Computed values

Co2MoHf3Ge3 in Amm2, #38 / HSE12s+SOC / calculated bandgap energy 0.0 eV
beta-Lu2Si2O7, sheared by +1.12% between the [001] and [010] axes / vdW-DF-cx / calculated bandgap energy 4.7 eV [observed: unstrained Lu2Si2O7 (C2/m): optical gap = 7.15 eV (10 K, exciton peak in synchrotron VUV luminescence excitation)]
4H-Ge in P63/mmc, +1.5% shear strain between [11-20] and [1-100] / HSE06 / calculated bandgap energy 0.5 eV
NbRb3Se3Te in Cm, #8, ordered, space group Cm, 53% unlike pairs / HSE06 / calculated bandgap energy 2.6 eV